| compound | symmetry | theory | result | lab value |
|---|---|---|---|---|
| rutile-type iron(II) fluoride | - | LAK | cell volume per atom 12.3 Å³/atom | volume = 12.16 Å³/atom (diffraction) |
| scheelite strontium tungstate | I4_1/a, no. 88 | RPBE | lattice constant a 5.571 Å; cell length c 12.424 Å | a = 5.414, c = 11.93 Å (powder, X-ray diffraction) |
| Ca2MgSi2O7 | P-421m | SCAN | c33 168 GPa; c44 33.3 GPa; c66 65.8 GPa | C33 = 151 GPa (295 K, piezoelectric resonance), C44 = 30 GPa (295 K, piezoelectric resonance), C66 = 54 GPa (295 K, piezoelectric resonance) |
| α-Sb5O7I | - | rVV10 | lattice constant a 6.884 Å; unit-cell parameter b 12.697 Å; cell length c 13.661 Å; ∠(a, c) 121.29 degrees | - |
| dicobalt silicide (Co2Si) | Pnma, no. 62 | DFT (PBE) | formation enthalpy -0.44 eV per atom | formation enthalpy = -27.6 kcal/mol (298 K, listed as formation energy) |
| hcp thulium | - | BEEF-vdW | lattice constant a 3.553 Å; cell length c 5.526 Å | a = 3.52, c = 5.56 Å (hcp) |
| CsCl-type CsBr | Pm-3m | DFT (PBEsol) | shear modulus (isotropic average) 9.49 GPa; isotropic Young's modulus 23.7 GPa; Poisson's ratio (polycrystalline average) 0.250; c11 31.2 GPa; c12 8.2 GPa; c13 8.2 GPa | shear modulus = 8.8 GPa, Young's modulus = 22 GPa, Poisson's ratio = 0.266 (CsCl structure, polycrystal, 298 K, Voigt-Reuss-Hill average of single-crystal constants, from single-crystal elastic constants), C11 = 31 GPa (cesium chloride, single crystal), C12 = 8.4 GPa (CsCl structure, single crystal, 298 K, adiabatic, ultrasonic) |
| BaSn5 | P6/mmm, no. 191 | PBE+D3 | lattice constant a 5.368 Å; cell length c 7.037 Å | a = 5.37, c = 7.097 Å (hexagonal, single crystal, 300 K, single-crystal X-ray diffraction) |